Computed values

compound & space group & system & method & remark & result & measured \\
\hline
ZrVS2Se2 & Pm & +1% uniaxial strain along [001] & PBE+D3(BJ) & - & density of states within about 0.2 eV of the Fermi level 0.477 states/eV per atom; spin polarisation near the Fermi level 76.42 %; largest spin moment on one atom 1.087 μB; energy relative to the unstrained cell 0.620 meV/atom; uniaxial stress, positive in tension 1.087 GPa & - \\
fcc copper & - & - & RPBE & - & density of states within about 0.2 eV of the Fermi level 0.311 states/eV per atom; mean Fermi velocity 10.79 10⁵ m/s; shear modulus (Hill average) 45.52 GPa; Young's modulus (Hill average) 121.5 GPa; elastic constant C11 153.8 GPa; elastic constant C12 106.7 GPa & shear modulus 46 GPa (298 K, annealed), Young's modulus 117 GPa (bulk material), C11 170 GPa (single crystal, 300 K, ultrasonic pulse-echo), C12 122.1 GPa (fcc) \\
YAg3C & Pm-3m & on the lattice of ScAg3C & revPBE+SOC & - & density of states within about 0.2 eV of the Fermi level 0.691 states/eV per atom & - \\
ordered ReS1.5Te0.5 & P3m1, trigonal & - & GGA-PBE & - & density of states within about 0.2 eV of the Fermi level 0.692 states/eV per atom; spin polarisation near the Fermi level 20.80 %; largest spin moment on one atom 0.441 μB & - \\
Mn2Sb & P4/nmm & spins ferromagnetic & LAK & - & density of states within about 0.2 eV of the Fermi level 0.505 states/eV per atom; spin polarisation near the Fermi level -3.70 %; largest spin moment on one atom 3.708 μB & Mn2Sb (Cu2Sb type, P4/nmm): ordered moment 2.13 μB (for Mn, Mn I site) \\
BaSnO2Se & P4/mmm & on the lattice of BaSnO2S & GGA-PBE & doubtful & density of states within about 0.2 eV of the Fermi level 0.096 states/eV per atom & - \\
monoclinic AgAuIn$_3$ & C2, No. 5 & fixed AuAgSn$_3$ cell & r²SCAN+rVV10 & doubtful & density of states within about 0.2 eV of the Fermi level 0.415 states/eV per atom & - \\
alpha-magnesium & - & ε_[11$\bar{2}$0] = +0.75%, uniaxial & PBE+D2 & - & density of states within about 0.2 eV of the Fermi level 0.401 states/eV per atom; energy relative to the unstrained cell 0.018 meV/atom; uniaxial stress, positive in tension 0.048 GPa & - \\
TiMoAl2 & Pmmm & at 3 GPa & AM05 & - & density of states within about 0.2 eV of the Fermi level 0.558 states/eV per atom & - \\
rhombohedral IrPt & R$\bar{3}$m, No. 166 & - & GGA-PBE & - & density of states within about 0.2 eV of the Fermi level 1.290 states/eV per atom; mean Fermi velocity 4.988 10⁵ m/s & - \\
LaAl2Ge2 & P-3m1 & -1.5% biaxial strain in the (0001) plane & GGA-PBEsol & - & density of states within about 0.2 eV of the Fermi level 0.381 states/eV per atom; energy relative to the unstrained cell 3.699 meV/atom; mean in-plane stress, positive in tension -1.764 GPa & - \\
rhombohedral iron carbonate (FeCO$_3$) & R$\bar{3}$c, No. 167 & fixed CoCO$_3$ cell & GGA-PBEsol & - & density of states within about 0.2 eV of the Fermi level 0.882 states/eV per atom; spin polarisation near the Fermi level -100 %; largest spin moment on one atom 3.359 μB & unstrained FeCO3 (calcite type, R-3c): ordered moment 5 μB (for Fe, neutron diffraction) \\
MoIr & R-3m & +1.5% biaxial strain in the (0001) plane & PBE+SOC & - & density of states within about 0.2 eV of the Fermi level 0.816 states/eV per atom; mean Fermi velocity 5.939 10⁵ m/s & - \\
Cu4AuAgSn4 & Pm & on the lattice of Pd4AuAgSn4 & vdW-DF-cx & - & density of states within about 0.2 eV of the Fermi level 0.359 states/eV per atom & - \\
rhombohedral AlCuMo$_3$Nb$_3$ & R3, No. 146 & shear strain of +2.4% between the [11$\bar{2}$0] and [0001] directions & GGA-PBEsol & - & density of states within about 0.2 eV of the Fermi level 1.025 states/eV per atom; energy relative to the unstrained cell 2.860 meV/atom; shear stress 2.478 GPa & - \\
tetragonal Se$_5$WZr & I4mm, No. 107 & at p = 6 GPa & rSCAN & doubtful & density of states within about 0.2 eV of the Fermi level 0.497 states/eV per atom & - \\
CoZr3Ni2Si3 & P3m1 & - & r2SCAN meta-GGA & - & density of states within about 0.2 eV of the Fermi level 0.545 states/eV per atom & - \\
VZrGe2 & Cmmm & at 5 GPa & GGA-PBEsol & - & density of states within about 0.2 eV of the Fermi level 0.665 states/eV per atom; mean Fermi velocity 3.162 10⁵ m/s & - \\
V3Nb2C5 & I4/mmm & - & r2SCAN meta-GGA & - & density of states within about 0.2 eV of the Fermi level 0.535 states/eV per atom & - \\
cubic GeRh$_3$ & Pm$\bar{3}$m, No. 221 & - & GGA-PBE & - & density of states within about 0.2 eV of the Fermi level 1.242 states/eV per atom; mean Fermi velocity 2.385 10⁵ m/s; shear modulus (Hill average) 57.63 GPa; Young's modulus (Hill average) 158.7 GPa; elastic constant C11 247.1 GPa; elastic constant C12 197.7 GPa & - \\
trigonal CoNiRuSi$_6$ & P3m1, No. 156 & biaxial ε$_∥$ = -0.75%, (0001) plane & r²SCAN+rVV10 & - & density of states within about 0.2 eV of the Fermi level 0.304 states/eV per atom & - \\
hexagonal molybdenum mononitride (MoN) & P6$_3$/mmc, No. 194 & biaxial ε$_∥$ = +1.6%, (0001) plane & GGA-PBE & - & density of states within about 0.2 eV of the Fermi level 0.393 states/eV per atom & - \\
cubic C$_3$NNb$_4$ & Pm$\bar{3}$m, No. 221 & - & r2SCAN meta-GGA & doubtful & density of states within about 0.2 eV of the Fermi level 0.378 states/eV per atom & - \\
cubic AlInPt & F$\bar{4}$3m, No. 216 & biaxial ε$_∥$ = +2.4%, (001) plane & DFT-LDA & - & density of states within about 0.2 eV of the Fermi level 0.382 states/eV per atom; mean Fermi velocity 10.76 10⁵ m/s; energy relative to the unstrained cell 10.03 meV/atom; mean in-plane stress, positive in tension 3.480 GPa & - \\
trigonal AsBrHg$_2$ & P3m1, No. 156 & fixed Hg$_2$AsCl cell & PBE+D3(BJ) & - & density of states within about 0.2 eV of the Fermi level 0.277 states/eV per atom; mean Fermi velocity 6.823 10⁵ m/s & - \\
rhombohedral C$_5$Hf$_2$Mo$_2$W & R$\bar{3}$m, No. 166 & -3% biaxial strain in (0001), no Poisson relaxation & GGA-PBEsol & - & density of states within about 0.2 eV of the Fermi level 0.458 states/eV per atom; energy relative to the unstrained cell 48.79 meV/atom; mean in-plane stress, positive in tension -24.81 GPa & - \\
ZnBiF6 & R-3 & -1.2% uniaxial strain along [0001] & GGA-PBE & - & density of states within about 0.2 eV of the Fermi level 0.265 states/eV per atom; energy relative to the unstrained cell 0.228 meV/atom; uniaxial stress, positive in tension -0.386 GPa & - \\
rhombohedral BiFe$_2$O$_6$Sc & R3, No. 146 & biaxial ε$_∥$ = -3%, (0001) plane & DFT-LDA & - & density of states within about 0.2 eV of the Fermi level 0.557 states/eV per atom; spin polarisation near the Fermi level -65.73 %; largest spin moment on one atom 3.256 μB; energy relative to the unstrained cell 19.64 meV/atom; mean in-plane stress, positive in tension -9.812 GPa & - \\
rhombohedral C$_3$GeSi$_4$ & R3m, No. 160 & - & SCAN & - & density of states within about 0.2 eV of the Fermi level 0.229 states/eV per atom & - \\
orthorhombic NbSi$_2$W & Pmmm, No. 47 & at p = 3 GPa & GGA-PBE & - & density of states within about 0.2 eV of the Fermi level 0.565 states/eV per atom; mean Fermi velocity 6.384 10⁵ m/s & - \\
Pd2GeSi & Pmn21 & -0.75% biaxial strain in the (001) plane & GGA-PBE & - & density of states within about 0.2 eV of the Fermi level 0.265 states/eV per atom; energy relative to the unstrained cell 1.014 meV/atom; mean in-plane stress, positive in tension -1.330 GPa & - \\
TiNbCN & R3m & - & PW91 & - & density of states within about 0.2 eV of the Fermi level 0.358 states/eV per atom; mean Fermi velocity 6.106 10⁵ m/s & - \\